compound, symmetry, measured, method, remark, mean atomic volume [A^3/atom]
Zr2Co2Ni, "Immm, orthorhombic", -, DFT-PBEsol, -, 14.6
ordered Mg2.5Cd0.5Y4Ag, "I4/mmm, tetragonal", -, PET-MAD-S 1.6 (machine-learned potential), -, 26.4
Cu6AlGe, "P4/mmm, tetragonal", -, DFT (r2SCAN), -, 12.2
gold, "R-3m, rhombohedral", Au (Fm-3m): volume 16.96 Å³/atom (diffraction), DFT-PBEsol, -, 17.0
SrHOCl, P63mc, -, hybrid DFT (HSE06), -, 18.8
laurionite-type BaHOCl, -, -, DFT (r2SCAN), doubtful: this method may have relaxed the cell to another structure than the given one, 18.1
ordered Sn0.25Ge0.75Te, "Amm2, orthorhombic", -, r²SCAN+rVV10, -, 28.4
ordered Si0.5Ge0.25Sn0.25, "P2/m, monoclinic", -, r²SCAN+rVV10, -, 24.0
fluorite-type cobalt disilicide, "Fm-3m, cubic", volume 12.87 Å³/atom (diffraction), DFT (r2SCAN), -, 12.5
Bi2Te2Se, "P2_1/m, monoclinic", -, DFT (r2SCAN), -, 34.1
ZnInGa, "P4/nmm, tetragonal", -, PET-MAD-S 1.6 (machine-learned potential), -, 19.5
Y3In3Se2S4, "P1, triclinic", -, DFT-PBEsol, -, 25.6
Zr2Ru3NiSi3, Amm2, -, MS1, -, 14.8
bismuth selenide, "Cm, monoclinic", Bi2Se3 (R-3m): volume 28.38 Å³/atom (diffraction), DFT (LDA), -, 27.8
Y8ZnAl2, "C2/m, monoclinic", -, DFT-PBEsol, -, 26.7
Co6PdNi, "P3m1, trigonal", -, DFT (r2SCAN), -, 11.3